| crystal | symmetry | system | method | calculated band gap [eV] | experiment |
|---|---|---|---|---|---|
| ScCu3Se3 | R-3, #148 | P = 15 GPa | r²SCAN | 0.90 | - |
| Sn2S3Se | - | nanosheet, uniaxial strain of +6% parallel to the shortest primitive vector, no Poisson relaxation | LDA | 0.99 | - |
| LiInO2 | P4/nmm, #129 | biaxial ε∥ = +1.5%, (001) plane | GW (G0W0@PBEsol) | 2.67 | unstrained LiInO2 (tetragonal, I41/amd): band gap = 4.0 eV (powder, UV-vis diffuse reflectance) |
| CdZnSSe | P3m1, #156 | - | HSE06 | 1.67 | Cd0.5Zn0.5S0.5Se0.5 (wurtzite, P63mc): band gap = 2.43 eV (film, 300 K, optical transmission) |
| TiSiO4 | Cmmm, #65 | - | GW (G0W0@LDA) | 2.79 | - |
| YAlO3 | R-3c, #167 | R3c symmetry prior to optimization | r²SCAN | 5.80 | - |
| cubic perovskite CsMgF3 | - | +3% [111] uniaxial strain | PBE | 6.39 | - |
| WSSe | R3m, #160 | biaxial ε∥ = +0.75%, (0001) plane | GFN1-xTB (tight binding) | 1.44 | WSSe (R3m): optical gap = 1.77 eV (film, 1 layer, 295 K, micro-photoluminescence peak) |
| BaAg2SnSe4 | I222, #23 | - | HSE06@PBE | 0.92 | band gap = 1.42 eV (298 K, diffuse reflectance) |
| wurtzite AlSb | - | - | HSE06@PBE | 1.50 | AlSb (phase not stated): band gap = 1.65 eV (77 K, indirect) |
| In5GaTe2Se4 | - | sheet | HSE06+D3(BJ) | 1.96 | - |
| HfZr3O8 | C222, #21 | biaxial ε∥ = +1.5%, (001) plane | HSE06 | 5.61 | - |
| TaWNbP3 | P3m1, #156 | - | PBE | 0.00 | - |
| TaNb5AsP5 | Cm, #8 | biaxial ε∥ = +2.25%, (010) plane | r²SCAN | 0.00 | - |
| ScTiH4 | R-3m, #166 | - | r²SCAN | 0.00 | - |
| In2GaAlAs4 | R3m, #160 | -2.25% [0001] uniaxial strain | LDA | 0.00 | - |
| Mo4S7Se | P3m1, #156 | P = 2 GPa | PBE+D3(BJ) | 0.49 | - |
| SnPtTe4 | P2/m | -1% uniaxial strain along [010] | rev-vdW-DF2 | 0.00 | - |
| HfSi3O8 | Fmm2, #42 | P = 6 GPa | LDA | 4.80 | - |
| Mg2STe | P4/mmm, #123 | - | PBEsol | 0.95 | - |
| FeNi3Si4 | R3, #146 | - | PBEsol | 0.00 | - |
| brookite (TiO2) | - | biaxial ε∥ = +1%, (001) plane | RPBE | 2.35 | unstrained TiO2 (brookite, Pbca): band gap = 3.2 eV (approximate) |
| Ag2Au | P6_3/mmc, #194 | P = 6 GPa | LDA | 0.00 | - |
| Ba2ZrSnO6 | P4/mmm | -2.4% biaxial strain in the (001) plane | mBJ | 3.76 | unstrained BaZr0.5Sn0.5O3 (alloy, Pm-3m): band gap = 4.2 eV (UV-vis diffuse reflectance at room temperature) |
| Al3InO6 | Pc, #7 | - | PBE0@PBE | 5.98 | - |
| HfTa2Nb3C6 | Cm, #8 | biaxial ε∥ = +3%, (100) plane | r²SCAN | 0.00 | - |
| GaAlO3 | Cm, #8 | biaxial ε∥ = +1.5%, (001) plane | PBE0@PBE | 5.56 | GaAlO3 (alloy, R-3c): band gap = 6.45 eV (film, XPS energy-loss onset) |
| Ba2NdIn | Fm-3m, #225 | with the lattice vectors of Sr2NdIn | PBE | 0.00 | - |
| PbZnS2 | R3m, #160 | - | PBEsol+U | 0.72 | - |
| chalcopyrite CuBS2 | - | - | HSE06 | 2.76 | optical gap = 3.61 eV (at an unstated temperature, by diffuse reflectance, on a powder) |
| chalcopyrite CdGeAs2 | - | (001)-plane biaxial strain: +1.5%, cell clamped out of plane | r²SCAN | 0.00 | unstrained CdGeAs2 (I-42d): band gap = 0.57 eV |
| Ti2BiAlO6 | P4/mmm, #123 | P = 2.5 GPa | r²SCAN | 0.00 | - |